Simulation summary

r2SCAN run on C15 CaNi2 in Fd-3m finished: V/N = 15.0 Å³ per atom
PET-MAD-S 1.6 (machine-learned potential) run on NiB in Cmcm finished: V/N = 7.9 Å³ per atom; vs experiment: volume = 8.02 Å³/atom (diffraction)
r2SCAN run on MgCN2 in R-3m finished: V/N = 10.8 Å³ per atom
PBEsol run on CdTe, +1% equibiaxial strain in (001) finished: V/N = 34.4 Å³ per atom; vs experiment: unstrained CdTe (F-43m): volume = 34.01 Å³/atom (diffraction)
PET-OMAD-S (machine-learned potential) run on AlBAs2 in P-4m2, +2% equibiaxial strain in (001) finished: V/N = 18.5 Å³ per atom
Tersoff (force field) run on SiGe in Pmma, -1% equibiaxial strain in (001) finished: V/N = 21.0 Å³ per atom
r2SCAN run on Pd, external pressure of 8 GPa finished: V/N = 14.4 Å³ per atom; vs experiment: Pd (Fm-3m) at ambient pressure: volume = 14.75 Å³/atom (diffraction)
LDA run on hexagonal GaP finished: V/N = 19.7 Å³ per atom; vs experiment: GaP (F-43m): volume = 20.24 Å³/atom (diffraction)
PET-OMAD-S (machine-learned potential) run on C15 ScNi2 finished: V/N = 13.2 Å³ per atom; vs experiment: volume = 13.84 Å³/atom (diffraction)
PET-OMat-S (machine-learned potential) run on IrPt in P-6m2 finished: V/N = 15.1 Å³ per atom
SCAN run on L12 AuCu3 in Pm-3m finished: V/N = 12.7 Å³ per atom; vs experiment: volume = 13.08 Å³/atom (diffraction)
EAM (force field) run on Al finished: V/N = 16.6 Å³ per atom; vs experiment: volume = 16.60 Å³/atom (diffraction)
MACE-MPA-0 (machine-learned potential) run on TiTa2VC4 in P4/mmm finished: V/N = 10.4 Å³ per atom
PBE run on nickeline (NiAs) finished: V/N = 14.6 Å³ per atom; vs experiment: volume = 14.07 Å³/atom (diffraction)
PET-OMat-S (machine-learned potential) run on Li3Ga2 in R-3m finished: V/N = 15.1 Å³ per atom; vs experiment: volume = 15.30 Å³/atom (diffraction)
LDA run on TiN finished: V/N = 9.1 Å³ per atom; vs experiment: volume = 9.51 Å³/atom (diffraction)